r2SCAN+rVV10 predicts that CsKPb$_2$As$_2$ (space group P3m1) has an average volume per atom of 34.8 Å³ per atom.

r2SCAN+rVV10 gives NbBi (space group Pmma) an average volume per atom of 25.2 Å³ per atom.

r2SCAN+U gives CaV$_4$O$_9$ (space group P4/n) an average volume per atom of 12.3 Å³ per atom. Measurements on it find a volume of 12.42 Å³/atom (diffraction).

DFT-r2SCAN predicts that a substitutionally disordered alloy of Sr$_4$Hf$_{0.714}$Ti$_{2.286}$O$_{10}$ (space group I4/mmm) has an average volume per atom of 13.1 Å³ per atom.

r2SCAN+rVV10 predicts that a random alloy of Sb2S2.688Se0.312 (space group Pnma) has an average volume per atom of 25.0 Å³ per atom.

DFT-r2SCAN predicts that Mn$_7$C$_3$ (space group Pnma) has an average volume per atom of 10.2 Å³ per atom. When it is measured, the volume is 9.47 Å³/atom (diffraction).

r2SCAN+rVV10 predicts that InSnF$_3$ (space group Cmc2$_1$) has an average volume per atom of 18.3 Å³ per atom.

DFT-r2SCAN gives a random alloy of Nb0.5Mo0.5Pt (space group Pmma) an average volume per atom of 15.7 Å³ per atom.